* L12 TiPt3 (Pm-3m): HISS+SOC atomic volume 15 Å³/atom [experiment: volume = 14.80 Å³/atom (diffraction)]
* rhombohedral AuC4N4Na3 (R3c, rhombohedral): r2SCAN0 atomic volume 16 Å³/atom
* monoclinic BrFrI2Na2 (Cm, monoclinic): PET-MAD-S 1.6 (machine-learned potential) atomic volume 39 Å³/atom
* CaIn2O4 (Fd-3m), -2.4% biaxial strain in the (001) plane: HSE06 atomic volume 14 Å³/atom
* In4NAs3 (Amm2): LDA atomic volume 24 Å³/atom
* Li2TlGaTe4 (I-4): r2SCAN atomic volume 32 Å³/atom
* tetragonal MoTa4W (P4/mmm, tetragonal): PBEsol atomic volume 17 Å³/atom
* ScZr3O (Pm-3m): PBEsol atomic volume 18 Å³/atom
* rhombohedral B2LuO6Sc (R-3, rhombohedral), -0.5% axial strain in the [0001] direction: r2SCAN atomic volume 11 Å³/atom
* triclinic CsSSnTe2 (P1, triclinic): r2SCAN atomic volume 40 Å³/atom
* tetragonal Nb2Pd3PtTi6 (I4mm, tetragonal): PBEsol atomic volume 16 Å³/atom
* orthorhombic Ni2SiTi2 (Immm, orthorhombic): PET-OMat-S (machine-learned potential) atomic volume 14 Å³/atom
* 3R-molybdenum ditelluride (R3m, rhombohedral): r2SCAN+rVV10 atomic volume 26 Å³/atom [experiment: MoTe2 (P63/mmc): volume = 24.96 Å³/atom (diffraction)]
* cubic MgRhTiTl (F-43m, cubic): r2SCAN atomic volume 17 Å³/atom
* orthorhombic zirconium disilicide (Cmmm, orthorhombic): mBEEF atomic volume 17 Å³/atom [experiment: ZrSi2 (Cmcm): volume = 16.71 Å³/atom (diffraction)]
* rhombohedral CsKNb2O6 (R3m, rhombohedral): r2SCAN atomic volume 14 Å³/atom
* cubic TiVW2 (F-43m, cubic): r2SCAN atomic volume 15 Å³/atom
* orthorhombic AuCo2Zr2 (Immm, orthorhombic): HSE06 (remark: doubtful: it relaxed to a cell whose proportions differ from the given one's by over 8%) atomic volume 17 Å³/atom
* SnPbSi2O8 (Cmmm): LDA atomic volume 10 Å³/atom
* monoclinic Ga2Na2Se3Te (C2, monoclinic): SevenNet-0 (machine-learned potential) atomic volume 29 Å³/atom
* orthorhombic Cd2Hg2S5Sn (Imm2, orthorhombic): PET-OMAD-S (machine-learned potential) atomic volume 26 Å³/atom
* Zr3In2Ga (P4/mmm): OFR2 atomic volume 20 Å³/atom
* rhombohedral CCrNTi (R3m, rhombohedral), 7.5 GPa: OFR2 atomic volume 9 Å³/atom
* tetragonal Al4GaN2Sb3 (I-4m2, tetragonal): SG4 atomic volume 19 Å³/atom
* tetragonal AuCu5Ga2 (I4/mmm, tetragonal): MACE-MPA-0 (machine-learned potential) atomic volume 14 Å³/atom
* monoclinic GaI2InSe2 (Cm, monoclinic): PET-OMat-S+D3(BJ) (machine-learned potential) atomic volume 33 Å³/atom
* tetragonal OPYZn (P4/nmm, tetragonal): r2SCAN atomic volume 16 Å³/atom
* monoclinic B3N4Sc (Pm, monoclinic): LDA atomic volume 8 Å³/atom
* monoclinic Ge3SiSn4 (Cm, monoclinic), -0.5% axial strain in the [001] direction: r2SCAN atomic volume 28 Å³/atom
* triclinic MoNi5 (P-1, triclinic): r2SCAN atomic volume 11 Å³/atom
* rhombohedral Co3GeY2 (R-3m, rhombohedral): HSE12 atomic volume 15 Å³/atom
* rhombohedral Al6As3GaP4 (R3m, rhombohedral), +1% (11-20) biaxial strain: GFN1-xTB (tight binding) atomic volume 22 Å³/atom